DFT-r2SCAN run on MoCr5AlGa (space group Pmm2), -2.4% (001) biaxial strain finished: cell volume per atom = 12 Å^3/atom
PET-OMat-S (machine-learned potential) run on TiNi6Si (space group P4/mmm) finished: cell volume per atom = 11 Å^3/atom
MACE-MPA-0 (machine-learned potential) run on HfPt6Ag (space group Cmmm), Cmmm order finished: cell volume per atom = 16 Å^3/atom
optPBE-vdW run on TiB (space group I41/amd) finished: cell volume per atom = 11 Å^3/atom [experiment: TiB (Pnma): volume = 10.67 Å³/atom (diffraction)]
r2SCAN+D3(BJ) run on C10H8Br2Cl2N2Pd (space group P-1), at 0.5 GPa finished: cell volume per atom = 13 Å^3/atom [experiment: C10H8Br2Cl2N2Pd (P-1) at ambient pressure: volume = 14.00 Å³/atom (150 K, diffraction)]
MACE-MPA-0 (machine-learned potential) run on Mg2Y3In (space group Cmmm) finished: cell volume per atom = 27 Å^3/atom
DFT-HSE06 run on HfCuGe (space group P63/mmc) finished: cell volume per atom = 16 Å^3/atom
DFT-PBEsol run on MgPb3Se3Te (space group Pmm2) finished: cell volume per atom = 28 Å^3/atom
PET-OMat-S (machine-learned potential) run on Fe4Ir (space group I4/m), -1.2% (100) biaxial strain finished: cell volume per atom = 12 Å^3/atom
PET-MAD-S 1.6 (machine-learned potential) run on Li6UO6 (space group R-3m), +3% (0001) biaxial strain finished: cell volume per atom = 12 Å^3/atom [experiment: unstrained Li6UO6 (R-3m): volume = 11.35 Å³/atom (diffraction)]
BEEF-vdW run on Pd2AgCu3 (space group P4/mmm) finished: cell volume per atom = 15 Å^3/atom
DFT-PBEsol run on La2V2C3 (space group C2/m) finished: cell volume per atom = 16 Å^3/atom
DFT-PBEsol run on AgCuInGaSe4 (space group I-4), +1% (100) biaxial strain finished: cell volume per atom = 24 Å^3/atom
r2SCAN-L run on Sn3P2Se6 (space group P-3) finished: cell volume per atom = 28 Å^3/atom
DFT-r2SCAN run on RuCo2Ni2Si10 (space group R3m) finished: cell volume per atom = 13 Å^3/atom
r2SCAN+D4 run on C7H8S (space group P21), +3.6% (010) biaxial strain finished: cell volume per atom = 11 Å^3/atom
DFT-PBEsol run on Sr2ZnF6 (space group I4/mmm) finished: cell volume per atom = 14 Å^3/atom
PET-MAD-S 1.6 (machine-learned potential) run on Ta2Ir5RuGe4 (space group I4/mmm), +1.6% biaxial strain in the (001) plane finished: cell volume per atom = 15 Å^3/atom
MS-PBEl run on NpIr2Si2 (space group P4/nmm), [001] axis strained uniaxially by +0.75% (remark: not the ground state) finished: cell volume per atom = 17 Å^3/atom
DFT-PBEsol run on Mn3Pt2Fe3 (space group R-3m) (remark: not the ground state) finished: cell volume per atom = 13 Å^3/atom
DFT-PBEsol run on wurtzite ZnS (space group P63mc) finished: cell volume per atom = 19 Å^3/atom [experiment: volume = 19.81 Å³/atom (diffraction)]
PET-OMat-S (machine-learned potential) run on Ca3Ga2O6 (space group I4/mmm), [100] axis strained uniaxially by -1% finished: cell volume per atom = 13 Å^3/atom
DFT-PBEsol run on ScCa2TaO6 (space group Fm-3m) finished: cell volume per atom = 13 Å^3/atom
DFT-PBEsol run on MgInAlSe4 (space group I-4) finished: cell volume per atom = 27 Å^3/atom